Calculated properties

Ca2S3O3 in C2, no. 5; DFT-LDA; V/N 16.3 Å³/atom
RuSi4P4 in P1, no. 1; DFT (r2SCAN); V/N 16.8 Å³/atom
W4S3Se5 in P3m1, no. 156; PET-OMAD-S+D3(BJ) (machine-learned potential); V/N 17.9 Å³/atom
SnB2O3F2 in P31m, no. 157; vdW-DF2; V/N 11.0 Å³/atom
MgZn2O3 in Pmm2, no. 25; DFT (PBEsol); V/N 11.8 Å³/atom
Pd2CuIn in P4/mmm, no. 123; DFT (r2SCAN); V/N 15.2 Å³/atom
Nb4B2SnO in P-6m2, no. 187; SOGGA; V/N 13.7 Å³/atom
Hg3SSeTe in Imm2, no. 44; DFT-LDA; V/N 28.8 Å³/atom
MgZnCd2Te2Se2 in Cm, no. 8; DFT (r2SCAN); V/N 29.8 Å³/atom
silicon sesquitelluride in P-31m, no. 162; r2SCAN+rVV10; V/N 28.2 Å³/atom
Ag2InAlS2Se2 in P1, no. 1; MACE-MPA-0 (machine-learned potential); V/N 25.3 Å³/atom
HfSn2Te6 in P-3m1, no. 164, ε_biax = +2% in the (0001) plane; HSE06+D3(BJ); V/N 30.1 Å³/atom
SrLuCuS3 in Cmcm, no. 63; hybrid DFT (HSE06); V/N 21.3 Å³/atom [measured: volume = 21.15 Å³/atom (298 K, diffraction)]
molybdic oxide in P63, no. 173, ε_biax = -1.2% in the (10-10) plane; r2SCAN+SOC; V/N 12.0 Å³/atom [measured: unstrained MoO3 (Pnma): volume = 12.69 Å³/atom (diffraction)]
In4P2AsSb in P3m1, no. 156; PBEsol+D3; V/N 27.6 Å³/atom
Ge5S4Se in R-3m; DFT (PBEsol); V/N 19.5 Å³/atom